First-principles data

According to PBE0, zinc-blende boron phosphide (space group F4̄3m) (-1% [110] uniaxial strain) has a calculated smallest valence-to-conduction band gap at the same k-point of 4.899 eV, an energy difference ΔE with respect to the unstrained lattice of 1.584 meV per atom and a σ (uniaxial, tension positive) of -4.202 GPa. Measurements on BP (F-43m) find a smallest direct gap of 4.25 eV (film, photo- and electroreflectance).